At the r2SCAN level, Mg₃Hg₂Se₃Te₂ [Cm] shows a polycrystalline transverse sound velocity of 1.679 km s⁻¹ and a Debye temperature from elastic wave velocities of 180.7 K.
At the r2SCAN level, RbAuO₂ [C2/m] (lattice parameters set to KAuO₂ values) shows an energy at which optical absorption first reaches 10 per micrometre of 3.341 eV, a reflectivity at 589 nm of 15.86 %, a real refractive index (589 nm) of 2.322, a k (589 nm) of 0.051, a real refractive index (193 nm) of 2.028 and a k (193 nm) of 0.921.
According to r2SCAN, PbSn₂Te₃ [P3̄m1] has a bulk modulus K of 43 GPa.
According to PBEsol, BaInGa₃ [I4̄m2] (remark: without LO-TO splitting) has a top zone-centre optical mode of 209 cm-1.
At the rVV10 level, HfSeHI [Cm] shows a Γ-point frequency of the computational cell's topmost phonon branch of 1039 cm-1.
According to r2SCAN+rVV10, TiMnTe₄ [P3̄m1] has a lowest Γ-point phonon frequency excluding acoustic modes (imaginary reported as negative) of 21.96 cm-1.
According to BEEF-vdW, Sb₄TeSe₅ [Cm] has a lowest Γ-point phonon frequency excluding acoustic modes (imaginary reported as negative) of 32.77 cm-1.
According to r2SCAN+rVV10, Nb₃V₃Al₂ [I4mm] has a cell volume per atom of 15.6 A^3/atom.
At the SCAN+rVV10 level, Sn₃C₃Si₂ [P3m1] shows a formation energy of 0.79 eV/atom.
At the LDA level, V4NiPd [Cmmm] (+1.5% biaxial strain in the (001) plane) shows a DOS within ~0.2 eV of E_F of 1.082 states/eV per atom.
According to MACE-MPA-0 (machine-learned potential), Ga₃Al₂P₂Sb₃ [R3m] has a cell volume per atom of 25.7 A^3/atom.
According to mBJ, PtS2 [Fd-3m] has a calculated E_g of 1.92 eV. Experiment gives PtS2 (P-3m1) a band gap of 0.7 eV (powder, quoted from Hulliger).
According to LDA, Mg₂CdZnO₄ [R3̄m] (pressure: 15 GPa) has a calculated E_g^dir of 2.374 eV.
At the PET-MAD-S 1.6 (machine-learned potential) level, LiGaSi [P63/mmc] shows a bulk modulus K of 45 GPa.
According to DD-r2SCANH, Ca2Cu4Te3Se [Cm] (at 3 GPa) has a calculated E_g^dir of 1.773 eV.
At the HSEsol level, BaPdHgIn [R3m] (remark: without LO-TO splitting) shows a top zone-centre optical mode of 144 cm-1.